With HSE06, we obtain for the Ta-W-Al compound Ta2WAl (space group Fm-3m) a density of states within about 0.2 eV of the Fermi level of 0.988 states/eV per atom, a mean Fermi velocity of 2.882 10⁵ m/s, an elastic constant C11 of 196.1 GPa, an elastic constant C12 of 224.7 GPa and an elastic constant C44 of 96.20 GPa.

With HSE06, we obtain for the silver copper chloride Ag3CuCl4 (space group I-42m) ((100) plane strained biaxially by +1.2%) a calculated smallest direct gap of 2.161 eV, an energy relative to the unstrained cell of 0.333 meV/atom and a mean in-plane stress, positive in tension of 0.168 GPa.

With r2SCAN+D3(BJ)-ATM, we obtain for YHf2N3 (space group P-3m1) a formation energy of -2.01 eV/atom.

With r2SCAN, we obtain for Ag3WO3F3 (space group R3) an elastic constant C13 of 44.55 GPa, an elastic constant C33 of 52.29 GPa, an elastic constant C44 of 6.48 GPa, a Poisson's ratio (Hill average) of 0.425, a longitudinal speed of sound in a polycrystal of 3.137 km/s and a transverse speed of sound in a polycrystal of 1.133 km/s.

Calculations on Be2Cd2ZnHgS6 (space group Cm) with r2SCAN yield a mean electron effective mass of 0.20 m_e.

Calculations on full-Heusler FeCo2Ge (ε_[110] = +1.2%, uniaxial) with LAK yield a net magnetic moment of 1.50 μB/atom. As measured, unstrained FeCo2Ge (Fm-3m) has a saturation moment per atom of 1.498 μB (polycrystal, saturation magnetization).

Calculations on NaCaTeI (space group R3m) with HSE06 yield a calculated smallest direct gap of 3.421 eV.

Calculations on the strontium vanadium zinc fluoride SrVZnF6 (space group P312) with r2SCAN+D3(BJ) yield a net magnetic moment of 0.33 μB/atom.

Calculations on Ga2AlPAs2 (space group I-4m2) with DD-r2SCANH yield a calculated band gap of 2.19 eV.

Calculations on Ga2AlBP4 (space group P-42m) (cell parameters taken from Ga2AlBAs4) with HSE06 yield a lowest optical phonon at the zone centre (negative if imaginary) of 118.8 cm⁻¹.

Calculations on Mg2GeSiP4 (space group I-4) with HSE06 yield a lowest optical phonon at the zone centre (negative if imaginary) of 123.2 cm⁻¹.

With PBEsol, we obtain for SnGe4S2Te3 (space group Cm) a formation energy of -0.19 eV/atom.

Calculations on Cd2OS (space group P3m1) (pressure: 1 GPa) with r2SCAN yield a volume of 20.2 Å³/atom.

Calculations on the Mo-Fe-Co-Pb compound MoFeCoPb (space group F-43m) (cell parameters taken from CrFeCoPb) with HSE06 yield a calculated band gap of 0.00 eV.

Calculations on the magnesium molybdenum bromide MgMoBr6 (space group R-3) with LDA yield a net magnetic moment of 0.25 μB/atom.

Calculations on the niobium nickel germanide NbNiGe (space group F-43m) with r2SCAN (remark: doubtful: two programs disagree under PBEsol) yield an electron-phonon coupling constant λ of 1.335.

Calculations on Cs3NaMoWO8 (space group P3m1) ((0001) plane strained biaxially by -0.5%) with HSE06 yield a calculated band gap of 6.20 eV.

With LDA, we obtain for MoGeO2 (space group C2/m) ((010) plane strained biaxially by -3%) a calculated band gap of 0.00 eV.

With SCAN, we obtain for Mg4ZrAg (space group P4/mmm) a volume of 20.5 Å³/atom.

With LDA, we obtain for Ba2Bi2O2Te3 (space group C2/m) a calculated band gap of 1.11 eV.

Calculations on the Ta-V-Fe compound Ta2V3Fe (space group R-3m) with r2SCAN yield a volume of 14.3 Å³/atom.

Calculations on the Ta-Au compound TaAu3 (space group P63/mmc) with LAK yield a density of states within about 0.2 eV of the Fermi level of 0.755 states/eV per atom.

With HSE06, we obtain for AlBAs2 (space group R3m) a calculated band gap of 1.17 eV.

Calculations on the francium cesium copper bromide Fr3CsCuBr3 (space group Amm2) with r2SCAN yield a mean electronic relative permittivity of 2.930 and a long-wavelength refractive index (mean over directions) of 1.712.

With LDA, we obtain for Ga4BNP4 (space group Cm) a calculated band gap of 0.35 eV.

Calculations on SrLiZn (space group P4/nmm) (on the lattice of SrMgZn) with HSE06 yield a density of states within about 0.2 eV of the Fermi level of 0.697 states/eV per atom.

With r2SCAN, we obtain for the molybdenum ruthenium silicide MoRu2Si (space group P4/mmm) an elastic Debye temperature of 538.1 K.

Calculations on the Ca-Au-Cu compound Ca2AuCu (space group P4/mmm) with PBEsol yield a phonon-limited resistivity at 300 K of 12.1 μΩ cm.

With AM05, we obtain for In3Al2AsN2P2 (space group Cm) (remark: doubtful: it includes the strain energy of another functional's geometry) a formation energy of -0.22 eV/atom.

Calculations on Hg2SeTe (space group Pmn21) with r2SCAN (remark: without LO-TO splitting) yield a highest zone-center phonon frequency of 162 cm-1.

Calculations on SnGeO4 (space group Pmmm) (uniaxial [100] strain of +4.5%, laterally clamped) with r2SCAN yield a lowest optical phonon at the zone centre (negative if imaginary) of 93.96 cm⁻¹.

Calculations on SnTi2S2Se4 (space group C2) with HSE06+D3(BJ) yield a lowest optical phonon at the zone centre (negative if imaginary) of 45.72 cm⁻¹.